Benchmark for C9H9ClN4O (P-1)

Volume. Calculations give 9.55 Å³/atom with r2SCAN+rVV10. Experiment gives 10.42 Å³/atom (293 K, diffraction).